DFT results

Formula, Symmetry, System, Theory, Remark, V/N [A^3/atom], experimental value
Ag₂SnGeTe₄, "Fmm2, no. 42", -, PET-OMat-S (machine-learned potential), -, 33.8, -
NbWCoAl6, P2, -, PET-OMat-S (machine-learned potential), -, 15.2, -
carbon bisulfide (CS₂), "Pbcn, no. 60", P = 2 GPa, rVV10, -, 21.8, -
Sc₂TiC₂, "C2/m, no. 12", -, r²SCAN, -, 14.6, -
CS₁₄, "R3̄m, no. 166", -, rVV10, -, 25.3, volume = 25.30 Å³/atom (diffraction)
Pb₂CdSeTe₂, "I4/mmm, no. 139", -, r²SCAN, -, 31.7, -
In2GaTe2S, P4mm, at 4 GPa, r2SCAN+D3(BJ), -, 25.8, -
InGaAl₂N₃P, "Imm2, no. 44", -, r²SCAN, -, 14.0, -
Sr2Ca2Sb2Se, I4/mmm, -, MACE-MPA-0 (machine-learned potential), -, 35.1, -
In₇As₅Sb₂, "R3m, no. 160", -, r²SCAN, -, 30.4, -
LaCrC2, Amm2, at 4 GPa, PET-OMat-S (machine-learned potential), -, 14.0, -
Ta₃Nb₂Fe, "Cmmm, no. 65", AFM stacking of FM (110) layers, r²SCAN, -, 16.9, -
TiPtSi, "P6̄2m, no. 189", -, BLYP, -, 15.9, -
SrHOCl, "P6₃mc, no. 186", -, HSE06, -, 18.8, -
LiSc₂BiO₆, "R3, no. 146", "R3 ordered phase, 25% dissimilar pairs", MACE-MPA-0 (machine-learned potential), -, 12.5, -
L12 TaCo₃, -, uniaxial strain ∥ [111]: +3%, r²SCAN, -, 11.9, unstrained TaCo3 (Pm-3m): volume = 12.36 Å³/atom (diffraction)
Mg₂CdHgTe₄, "I4̄, no. 82", biaxially strained by -1.5% in the (001) plane, PBEsol, -, 33.5, -
Mg₄Ta₂Ni₃Pd₃, "P4/mmm, no. 123", -, r²SCAN, -, 14.8, -
PbHfSiO5, C2/c, -1.5% biaxial strain in the (100) plane, r²SCAN, -, 13.2, -
C₁₄H₈Hg₂I₄S₆, "P1̄, no. 2", biaxially strained by +1.5% in the (001) plane, HSE06+D3, -, 19.3, "unstrained C14H8Hg2I4S6 (P-1): volume = 17.91 Å³/atom (100 K, diffraction)"
YbMn₂Ge₂, "I4/mmm, no. 139", biaxially strained by -0.8% in the (001) plane, PET-OMat-S (machine-learned potential), not the ground state, 16.2, unstrained YbMn2Ge2 (I4/mmm): volume = 17.89 Å³/atom (diffraction)
La₂BiAs, "P4/mmm, no. 123", -, r²SCAN, -, 33.4, -
V₈CrRe, "C2/m, no. 12", -, PBEsol, -, 12.8, -
CZGeSe (Cu₂ZnGeSe₄), "I4̄, no. 82", -, PBEsol, -, 21.3, Cu2ZnGeSe4 (I-42m): volume = 21.73 Å³/atom (diffraction)